| Compound | Space group | experiment | Method | Remark | Result |
|---|---|---|---|---|---|
| InSbS | Cm, No. 8 | - | r2SCAN + spin-orbit coupling | - | r2SCAN E$_g$ w/ SOC 0.93 eV |
| Zr2NiP2 | P63/mmc | - | r²SCAN | metallic, and in good metals electrons carry most of the heat | electronic thermal conductivity κ$_e$ at room temperature estimated using the Wiedemann-Franz law 23 W/mK; Pugh's ductility index (B/G) 1.80; longitudinal sound velocity 6.82 km s⁻¹; transverse speed of sound 3.85 km s⁻¹; average speed of sound 4.29 km s⁻¹; θ$_D$ 506 K; amorphous limit of the lattice thermal conductivity 1.3 W/mK |
| RbGeVBr$_6$ | P312, No. 149 | - | r2SCAN+U+rVV10 | - | atomic volume 34.1 Å^3/atom |
| Sc$_4$ZnSnN$_2$ | P$\bar{6}$m2, No. 187 | - | r²SCAN | - | nearest-neighbour Sc–N distance 2.20 Å; nearest-neighbour Sc–Zn distance 2.92 Å; nearest-neighbour Sc–Sn distance 3.08 Å |
| rhombohedral Cs<sub>4</sub>Se<sub>8</sub>Sm<sub>3</sub>Tm | #166 | - | r2SCAN+rVV10 | - | convex hull distance ΔE$_{hull}$ 3 meV atom⁻¹; mass per unit volume 5.67 g cm⁻³ |
| YAgAuSi$_2$ | I$\bar{4}$m2, No. 119 | - | r²SCAN | - | R(450 nm) 46 %; R(550 nm) 46 %; R(633 nm) 46 %; R(650 nm) 47 % |
| SrRh$_2$ | Fd$\bar{3}$m, No. 227 | Debye temperature = 250 K (cubic Laves phase C15 (MgCu2 type), ceramic, calorimetric, specific heat) | r²SCAN | metallic, and in good metals electrons carry most of the heat | Pugh's ductility index (B/G) 2.87; longitudinal sound velocity 4.49 km s⁻¹; transverse speed of sound 2.19 km s⁻¹; average speed of sound 2.46 km s⁻¹; θ$_D$ 275 K; amorphous limit of the lattice thermal conductivity 0.69 W/mK |
| Sr$_2$Al$_2$Ge$_2$P | C2/m, No. 12 | - | r²SCAN | - | interband contribution to ε$_2$ at 0.5 eV 5.3; interband contribution to ε$_2$ at 0.75 eV 5.5; interband contribution to ε$_2$ at 1 eV 7.3; interband contribution to ε$_2$ at 1.25 eV 9.1; interband contribution to ε$_2$ at 1.5 eV 13; interband contribution to ε$_2$ at 2 eV 9.7 |
| Rb$_2$KNpSe$_4$ | P2/m, No. 10 | - | r2SCAN+rVV10 shifted to the HSE06 gap | - | long-wavelength limit of the optical refractive index n$_∞$ 2.54; clamped-ion dielectric permittivity ε(∞) 6.43; index of refraction n for 589 nm light 2.31; birefringence in the long-wavelength limit 0.466; double refraction for 589 nm light 0.372; direct absorption onset at α = 1 μm⁻¹ 1.06 eV |
| Y$_3$Ni$_4$Al$_2$ | C2/m, No. 12 | - | r²SCAN | - | interband contribution to ε$_2$ at 3 eV 10; interband contribution to ε$_2$ at 5 eV 5.7 |
| CaCr$_2$HfO$_6$ | R3, No. 146 | - | r2SCAN+U | - | main component V$_{zz}$ of the EFG tensor at Ca 4.00 ×10²¹ V/m²; Ca quadrupolar asymmetry parameter η$_Q$ 0.00; Ca NQCC (absolute value) 3.94 MHz; highest Ca NQR frequency 0.845 MHz; main component V$_{zz}$ of the EFG tensor at Hf 23.4 ×10²¹ V/m²; Hf quadrupolar asymmetry parameter η$_Q$ 0.00 |
| YZnGa2Al | I-4m2 | - | r²SCAN | - | ⟨ε$_2$^inter⟩ (800–2500 nm) 38 |
| LaThNi$_2$ | P2$_1$/m, No. 11 | - | r²SCAN | - | Th 5f orbital occupancy per atom 0.6; occupied Th 5f band centre relative to E$_F$ -1.82 eV; Ni 3d orbital occupancy per atom 8.8; occupied Ni 3d band centre relative to E$_F$ -2.13 eV |
| Sr$_5$SnSi$_2$ | I4/mcm, No. 140 | - | r²SCAN | - | d$_{NN}$(Si–Si) 2.50 Å; nearest-neighbour Sr–Si distance 3.27 Å; nearest-neighbour Sr–Sn distance 3.54 Å |
| V2Ni9Ga | P4/mmm | - | r²SCAN | - | ρλ along the worst axis 36.5 ×10⁻¹⁶ Ω m²; spin polarisation of the current 20 % |
| KAs$_4$O$_6$Br | P6/mmm, No. 191 | - | r2SCAN+rVV10 shifted to the HSE06 gap | - | direct absorption onset at α = 1 μm⁻¹ 4.64 eV; calculated absorption onset relative to the band gap 0.32 eV; direct absorption onset at α = 10 μm⁻¹ 4.69 eV; direct contribution to the absorption coefficient at 589 nm 0.00 per μm; ideal solar cell efficiency for a 0.5 μm thick absorber with direct absorption only 0.0 % |
| Zr$_4$GaN$_2$ | Cmcm, No. 63 | - | r²SCAN | - | K$_0$ 176 GPa |
| La2Cu3AuGa4 | P-4m2 | - | r²SCAN | - | Fermi-level DOS projected onto La 5d orbitals (per eV per La atom) 1.10; Fermi-level DOS projected onto La 4f orbitals (per eV per La atom) 0.093; Fermi-level DOS projected onto Cu 3d orbitals (per eV per Cu atom) 0.16; Fermi-level DOS projected onto Au 5d orbitals (per eV per Au atom) 0.15; Fermi-level DOS projected onto Ga 4s orbitals (per eV per Ga atom) 0.043; Fermi-level DOS projected onto Ga 4p orbitals (per eV per Ga atom) 0.60 |
| Fr$_4$RuO$_5$ | I4, No. 79 | - | HSE | - | calculated band gap 1.69 eV |
| C$_{12}$H$_9$MnO$_3$S | P2$_1$/m, No. 11 | - | r2SCAN+rVV10 shifted to the HSE06 gap | - | calculated absorption onset relative to the band gap 0.29 eV; direct absorption onset at α = 10 μm⁻¹ 3.01 eV; direct contribution to the absorption coefficient at 589 nm 0.00 per μm; ideal solar cell efficiency for a 0.5 μm thick absorber with direct absorption only 3.5 % |
| C9H18N2O3S | P21 | - | r2SCAN+rVV10 | - | calculated band gap 5.14 eV |
| CaMgAg$_4$Al$_2$ | R$\bar{3}$m, No. 166 | - | r²SCAN | - | ρλ along the worst axis 15.7 ×10⁻¹⁶ Ω m² |
| YAgF$_4$ | P4/mmm, No. 123 | - | r²SCAN | - | Pugh's ductility index (B/G) 2.74; longitudinal sound velocity 4.96 km s⁻¹; transverse speed of sound 2.46 km s⁻¹; average speed of sound 2.76 km s⁻¹; θ$_D$ 339 K; amorphous limit of the lattice thermal conductivity 0.94 W/mK |
| RbUO$_3$F | P2$_1$/m, No. 11 | - | r²SCAN | - | electron DOS mass m$_{de}$ 33 m₀; electron effective density of states (Nc) at room temperature 4.8e+21 cm⁻³; energy separation between the two lowest conduction bands 0.00 eV; hole effective mass 7.5 m₀; m*$_{DOS}$,h 8.5 m₀; N$_v$ at room temperature 6.3e+20 cm⁻³ |